Compound  Space group  Theory  Volume [Å³ per atom]  lab value
LaGd3Pt4Bi4  P-43m  SevenNet-0+D3(BJ) (machine-learned potential)  25.5  -
wurtzite CdTe  P6₃mc  PET-MAD-S 1.6+D3(BJ) (machine-learned potential)  34.6  CdTe (F-43m): volume = 34.01 Å³/atom (diffraction)
Pb₂SeTe  R3̄m  DFT-PBE  32.6  -
Sb₂Se₂Te  Cm  PBE+D3(BJ)  27.9  Sb2Se2Te (R3m): volume = 28.79 Å³/atom (diffraction)
MgSnN₂  P3m1  DFT-PBEsol  14.0  -
In2AlGaO6  Cm  DFT-PBEsol  11.6  -
AgAl₅  P2/m  PET-OMat-S (machine-learned potential)  16.7  -
zinc-blende GaP  F-43m  DFT-r2SCAN  20.6  volume = 20.24 Å³/atom (diffraction)
SnPtS₄  C2/m  vdW-DF  23.7  -
Ti₃InO₆  R3  DFT-PBE  11.3  -
InSe  Pnnm  PET-OMAD-S+D3(BJ) (machine-learned potential)  23.6  -
Li₂SbNbO₆  R3̄  MACE-MPA-0 (machine-learned potential)  11.0  -
Co₂NiGe  Fm3̄m  PET-OMat-S (machine-learned potential)  11.4  -
wurtzite SiGe  -  rev-vdW-DF2  22.1  -
TaNbP₂  Imm2  PET-OMat-S+D3(BJ) (machine-learned potential)  15.5  -
Ge₂Sb₂Se₅  Cm  DFT (LDA)  24.6  -